HSE06 predicts that Ge (101) (P4₂/mnm) (9.7 Å film, hydrogen-capped) has an EA of 3.26 eV.
HISS+SOC predicts that CdLiPSe₄ (100) (I4̄) (15.4 Å film) has an EA of 3.56 eV.
rev-vdW-DF2 gives In₅NP₂Sb₂ (112̄0) (R3m) (4.2 Å film) an EA of 3.92 eV.
r2SCAN predicts that AlGa₄N₂P₃ (112̄0) (R3m) (7.2 Å film) has an EA of 4.17 eV.
vdW-DF3-opt1 gives NbAlSc₂O₇ (010) (Cm) (8.9 Å film) an EA of 2.83 eV.
PBEsol gives BiAs₃Se₆ (100) (P2₁/m) (21.9 Å film) an EA of 4.86 eV.
PBEsol predicts that Y₂MgGeO₆ (112̄0) (R3̄) (8.1 Å film) has an EA of 3.02 eV.
MS0 gives SnPbPo₂ (112̄0) (R3̄m) (4.6 Å film) an EA of 3.82 eV.
r2SCAN-L predicts that a freestanding sheet of InSbS₄ (P2/m) (1 layer) has an EA of 5.78 eV.
PBEsol gives the (101) surface of LiBiF4 (I41/a) (14.3 Å film) an EA of 1.95 eV.
HSE06 gives a freestanding sheet of Ga₄TeSeS₂ (remark: doubtful) an EA of 3.51 eV.
PBEsol gives ZnHg₂Te₃ (010) (Cc) (20.3 Å film) an EA of 4.48 eV.
PBEsol gives ordered Hg₀.₇₅Zn₀.₂₅Te (112̄0) (R3m) (11.3 Å film) an EA of 4.31 eV.
HSE06 gives a freestanding sheet of Ga₂In₂Se₃Te (remark: doubtful) an EA of 4.23 eV.
r2SCAN+D3(BJ) predicts that the (100) surface of Sn2SiGe3 (I-4m2) (8.4 Å film, hydrogen-capped) has an EA of 3.62 eV.
HSE12+SOC predicts that AlBaSiF (100) (P4/nmm) (12.6 Å film) has an EA of 3.02 eV.
Experimentally, GeSe (Pnma) has an electron affinity of 4.27 eV (ionisation energy less the band gap). rVV10 gives a sheet of GeSe (R-3m) (3 layers) (remark: doubtful) an EA of 3.79 eV.
PBEsol predicts that Ca₄GeS₅ (100) (I4) (17.7 Å film) has an EA of 2.45 eV.
In experiments on CdSe (P63mc), the electron affinity is 4.95 eV (approximate value). r2SCAN gives CdSe (100) (Pmmn) (8.6 Å film) an EA of 4.26 eV.
TASK gives the (010) surface of Al3As2Sb (Pmn21) (12.4 Å film) an EA of 3.86 eV.
HSE06 gives a freestanding sheet of ordered Hf₀.₆Zr₀.₄Se₂ an EA of 4.92 eV.
HSE06 gives Ta₂Se₃ (110) (P2₁/m) (5.9 Å film) (remark: doubtful: this k-mesh is coarse for a metal) an EA of 4.20 eV.
r2SCAN predicts that Ba₂N₂F (010) (C2/c) (8.2 Å film) has an EA of 0.92 eV.
HSE06 gives Cu₂MgGeSe₄ (100) (I4̄2m) (8.6 Å film) an EA of 4.39 eV.
r2SCAN predicts that scheelite-type WCaO₄ (101) (4.7 Å film) has an EA of 2.00 eV.
r2SCAN+rVV10 gives the (001) surface of scheelite-type BaMoO4 (I41/a) (9.5 Å film) an EA of 2.79 eV.
As measured, CuI (F-43m) has an electron affinity of 3 eV. r2SCAN predicts that the (110) surface of γ-CuI (F-43m) (8.4 Å film) has an EA of 2.69 eV.
PBEsol predicts that In₂CdCu₂Se₅ (010) (Cm) (8.3 Å film) has an EA of 4.38 eV.
HSE06 predicts that the (11-20) surface of Cd3Zn2S2Se3 (R3m) (4.1 Å film) has an EA of 3.38 eV.
vdW-DF3-opt1 gives LaRb₂CsF₆ (010) (C2/m) (14.0 Å film) an EA of 1.99 eV.
PBEsol gives Bi₂SrO₆ (112̄0) (P3̄1m) (5.6 Å film) an EA of 6.25 eV.
HSE06+D3 predicts that a freestanding sheet of PdNa₂Cl₆ (R3̄) (3 layers) has an EA of 5.75 eV.